Computed values

GeSb₂S₄, sheet / DFT-PBE (remark: doubtful) / valence band maximum below the vacuum level 5.05 eV
Sn3PbS2Se2, sheet / DFT-r2SCAN (remark: doubtful) / electron affinity χ 3.20 eV
zinc-blende CuI / GW (G0W0@PBE) / theoretical bandgap energy 1.88 eV; vs experimental value: band gap = 3.12 eV (γ, cubic, direct, at low temperature)
B1 CsF, +3% biaxial strain in the (001) plane / DFT-PBEsol (remark: without LO-TO splitting) / maximum zone-center phonon frequency (no LO-TO splitting) 139 1/cm; vs experimental value: CsF (Fm-3m): highest zone-centre phonon = 127 cm⁻¹ (film, far-infrared transmission)
cubic K2SnCl6 (space group Fm-3m) / DFT-PBEsol / ρ 2.788 g/cm3 / mean nearest-neighbor separation 2.675 angstrom / lattice parameter a 9.919 angstrom / minimum nearest-neighbour distance for Sn 2.438 angstrom; vs experimental value: density = 2.71 g/cm³ (cubic), a = 9.99 Å (K2PtCl6 type (J1_1))
delafossite CuScO₂ (space group R3̄m), at 6 GPa / DFT-PBE / D(E) averaged from about 0.2 eV below to about 0.2 eV above EF 1.061 states/eV per atom / Fermi-surface average of vF 1.644 10⁵ m/s
Hf₂VSnSe₈ (space group P3̄m1), +1.5% shear strain between [11-20] and [1-100] / PBE+D3(BJ) / mean nearest-neighbor separation 2.633 angstrom / shortest center-to-vertex distance in the Hf coordination polyhedron 2.654 angstrom / distance from hafnium to the furthest atom in its first coordination sphere 2.667 angstrom
Nb3Ga (space group Pm-3m) / DFT-r2SCAN / atomic volume 17.1 A^3/atom; vs experimental value: Nb3Ga (Pm-3n): volume = 17.21 Å³/atom (diffraction)